Calculated properties

Task: estimate the r2SCAN+U result for Ca3CoO5 [P4/ncc, No. 130].
Answer: ΔH_f -2.5 eV/atom

Q: What does r2SCAN give for C2Cd2CuK2O8 [Cmce, No. 64]?
A: The ΔH_f is -1.5 eV/atom.

Q: What does r2SCAN give for Hg2MgSc [Fm-3m, No. 225]?
A: The ΔH_f is -0.4 eV/atom.

Q: What does PBE give for AlLaPt [Pnma, No. 62]?
A: The ΔH_f is -1.0 eV/atom.

Q: What does r2SCAN+D4 give for AgLaOS [P4/nmm, No. 129]?
A: The ΔH_f is -2.3 eV/atom.

Q: What does r2SCAN+rVV10 give for CsMnIO6 [P312]?
A: The ΔH_f is -1.3 eV/atom.

Task: estimate the r2SCAN+rVV10 result for Au2HfCl4F2 [Fmmm].
Answer: ΔH_f -1.8 eV/atom

Q: What does HSEsol give for Li3LuO3 [P2_1/c, No. 14]?
A: The ΔH_f is -2.6 eV/atom.

Q: What does HSE06 give for CsTe6Th2 [Amm2, No. 38]?
A: The ΔH_f is -1.3 eV/atom.

Q: What does r2SCAN+U give for Cr3O10V2 [P2_1, No. 4]?
A: The ΔH_f is -2.3 eV/atom.

Q: What does r2SCAN+D4 give for 2H-Se2W?
A: The ΔH_f is -0.6 eV/atom.
Experimentally, it has a formation enthalpy of -0.6409 eV/atom (powder, 298.15 K, fluorine combustion calorimetry).

Q: What does PBEsol give for AlF6In2Na [Fm-3m, No. 225]?
A: The ΔH_f is -2.6 eV/atom.

Task: estimate the r2SCAN result for Cl6Cs2CuSb [Fm-3m, No. 225].
Answer: ΔH_f -1.5 eV/atom

Task: estimate the r2SCAN result for cubic FeSe2.
Answer: ΔH_f -0.3 eV/atom
In the lab, FeSe2 (Pnnm) shows a formation enthalpy of -108.7 kJ/mol, or -0.3755 eV/atom (powder, 298.15 K, assessed thermochemical data).

Q: What does PBE give for BrCdS2Sb [C2/m, No. 12]?
A: The ΔH_f is -0.5 eV/atom.

Q: What does PBE give for B31 MnP?
A: The ΔH_f is -0.6 eV/atom.
Experiment gives MnP (Pnma) a formation enthalpy of -0.5384 eV/atom (powder).

Q: What does r2SCAN+D4 give for POCl3 [Pnma]?
A: The ΔH_f is -1.3 eV/atom.
When POCl3 (phase not stated) is measured, the formation enthalpy is -628.9 kJ/mol (298 K).

Q: What does PBE give for CuF4Rb2 [Cmce, No. 64]?
A: The ΔH_f is -2.3 eV/atom.

Q: What does r2SCAN+rVV10 give for AuLaPt [Ima2, No. 46]?
A: The ΔH_f is -0.9 eV/atom.

Q: What does r2SCAN+U give for Co2K2O5 [Cmce, No. 64]?
A: The ΔH_f is -1.2 eV/atom.

Task: estimate the r2SCAN result for CoH5K2 [I4mm, No. 107].
Answer: ΔH_f -0.1 eV/atom

Q: What does r2SCAN give for Fe2I2O [I4/mmm, No. 139]?
A: The ΔH_f is -0.7 eV/atom.

Task: estimate the PBE result for Dy2SiTe [R-3m, No. 166].
Answer: ΔH_f -1.1 eV/atom

Q: What does r2SCAN give for Ir3Ta [P6_3/mmc, No. 194]?
A: The ΔH_f is -0.7 eV/atom.

Task: estimate the r2SCAN result for CrNa2O3 [Cmc2_1, No. 36].
Answer: ΔH_f -2.0 eV/atom

Q: What does vdW-DF3-opt2 give for AgAu3O4 [C2/m, No. 12]?
A: The ΔH_f is -0.1 eV/atom.

Q: What does r2SCANh give for F6FeMn [C2/c, No. 15]?
A: The ΔH_f is -2.8 eV/atom.

Q: What does PBE give for B6CrReSc [Pmma, No. 51]?
A: The ΔH_f is -0.5 eV/atom.

Task: estimate the r2SCAN result for CdKScTe3 [Cmcm, No. 63].
Answer: ΔH_f -1.1 eV/atom

Task: estimate the r2SCAN+rVV10 result for NaTlS [R-3m].
Answer: ΔH_f -0.8 eV/atom

Task: estimate the r2SCAN+rVV10 result for Mg3S2Te [Cc, No. 9].
Answer: ΔH_f -1.4 eV/atom

Q: What does r2SCAN+U give for CrCs2CuF6 [Fm-3m, No. 225]?
A: The ΔH_f is -2.7 eV/atom.